With DFT (r2SCAN), we obtain for orthorhombic Mo2WPt6Cu3 in Cmmm, #65 (+2% isotropic strain within the (001) plane) a length of lattice vector a of 3.993 angstrom, a b-axis length of 11.96 angstrom, a cell parameter along the c axis of 7.290 angstrom, a crystallographic density Dx of 16.57 g/cm3, a mean NN distance of 2.681 angstrom and a smallest first-neighbour distance of tungsten of 2.734 angstrom.
Calculations on rhombohedral In7As3Bi4 in R3m, #160 with DFT (r2SCAN) yield a crystallographic density Dx of 6.499 g/cm3, a mean NN distance of 2.766 angstrom, a length of lattice vector a of 4.579 angstrom, a cell parameter along the c axis of 78.71 angstrom and an average of the 4 shortest interatomic distances from the In site of 2.810 angstrom.
With DFT-PBEsol, we obtain for cubic YRhZn4 in F-43m, #216 a photon energy at which the absorption coefficient reaches 10 μm⁻¹ of 1.092 eV, a R(589 nm) of 65.91 %, a refractive index at 589 nm of 4.391, an extinction coefficient κ (λ = 589 nm) of 4.739, a refractive index at 193 nm of 1.104 and an extinction coefficient κ (λ = 193 nm) of 2.034.
With MS0, we obtain for monoclinic Ca2Ag2ZrSe4S in Cm, #8 a formation energy per atom of -1.27 eV per atom.
With DFT (LDA), we obtain for tetragonal Fe2WCSn in P4/mmm, #123 (remark: doubtful) a V/N of 12.2 Å3/atom.
Calculations on Fe2Sb3 in R-3c (+1.5% biaxial strain in the (0001) plane, other dimensions held) with hybrid DFT (HSE06) yield a density of states N(E) averaged over approximately EF ± 0.2 eV of 0.325 states/eV per atom, a spin polarization around the Fermi energy of 8.10 % and a maximum site-projected spin moment of 3.111 μ_B.
With EAM (force field), we obtain for rhombohedral CuPtAl12 in R-3, #148 a Hill shear modulus of 37.83 GPa, an E_VRH of 97.23 GPa, an elastic tensor component C11 of 129.5 GPa, an elastic tensor component C12 of 51.26 GPa, an elastic tensor component C13 of 45.79 GPa and an elastic tensor component C33 of 134.2 GPa.
With rVV10, we obtain for triclinic C4H4N2O3 in P-1, #2 (remark: doubtful) a reciprocal of the direction-averaged inverse hole effective mass of 4.552 mₑ.
With vdW-DF-cx, we obtain for orthorhombic germanium(IV) selenide in Pbcn, #60 a density of states N(E) averaged over approximately EF ± 0.4 eV of 0.139 states/eV per atom.
With HSE12, we obtain for Hf3Pd4Si4 in Immm a density of states N(E) averaged over approximately EF ± 0.4 eV of 0.195 states/eV per atom.
With r²SCAN+rVV10, we obtain for trigonal W3S2Se4 in P3m1, #156 (+0.5% [11-20] uniaxial strain) a reciprocal of the direction-averaged inverse hole effective mass of 0.867 mₑ, an elastic strain energy of 0.302 meV per atom and a uniaxial stress (+ tensile, − compressive) of 1.005 GPa.
Calculations on tetragonal Hf4AgIn3 in I4/mmm, #139 with BEEF-vdW yield a formation energy per atom of -0.06 eV per atom.
Calculations on tetragonal WTi8 in I4/mmm, #139 (fixed WMo8 cell) with DFT (r2SCAN) yield a calculated band gap Eg of 0.00 eV.
With DFT (LDA), we obtain for ZrTaI6 in P-31m (remark: doubtful: it includes the strain energy of another functional's geometry) a formation energy per atom of -1.03 eV per atom.
With hybrid DFT (HSE06), we obtain for rhombohedral Rb3KIn4Sb4H4 in R3m, #160 (remark: doubtful) a reciprocal of the direction-averaged inverse hole effective mass of 0.168 mₑ.
With vdW-DF, we obtain for orthorhombic Nb2Rh3 in Immm, #71 (remark: doubtful: it includes the strain energy of another functional's geometry) a formation energy per atom of -0.37 eV per atom.
When C22F14 (P21/c) is measured, the band gap is 2.5 eV (film, 10 nm). Calculations on monoclinic tetradecafluoropentacene in P21/c, #14 (-1% isotropic strain within the (010) plane) with rVV10 yield a calculated smallest direct gap of 0.444 eV.
Calculations on tetragonal BaSr2Lu2O6 in I4/mmm, #139 with DFT (r2SCAN) yield a formation energy per atom of -3.25 eV per atom.
With GFN1-xTB (tight binding), we obtain for trigonal GaAl2P3 in P3m1, #156 (+0.8% [0001] uniaxial strain) (remark: without LO-TO splitting) a highest phonon wavenumber at q = 0 (without LO–TO splitting) of 384 cm-1.
Calculations on trigonal NiCuAl4 in P3m1, #156 (-3% isotropic strain within the (10-10) plane) with optB88-vdW yield a density of states N(E) averaged over approximately EF ± 0.2 eV of 0.335 states/eV per atom.
With r²SCAN+rVV10, we obtain for rhombohedral MgSnSi2O6 in R-3, #148 (R3 site ordering, fraction of unlike pairs = 75%) an electron effective mass of 1.14 mₑ.
Experimentally, Pb2ScNbO6 (alloy, Pm-3m) has a band gap of 3.2 eV (optical absorption edge). With mBJ, we obtain for monoclinic PSN in C2/m, #12 a calculated band gap Eg of 2.96 eV.
Calculations on trigonal Hf2VS5Te in P3m1, #156 with DFT (LDA) yield a net spin moment of 0.12 μB per atom.
Calculations on orthorhombic titanium(III) oxybromide in Pmmn, #59 with BEEF-vdW yield a formation energy per atom of -2.22 eV per atom.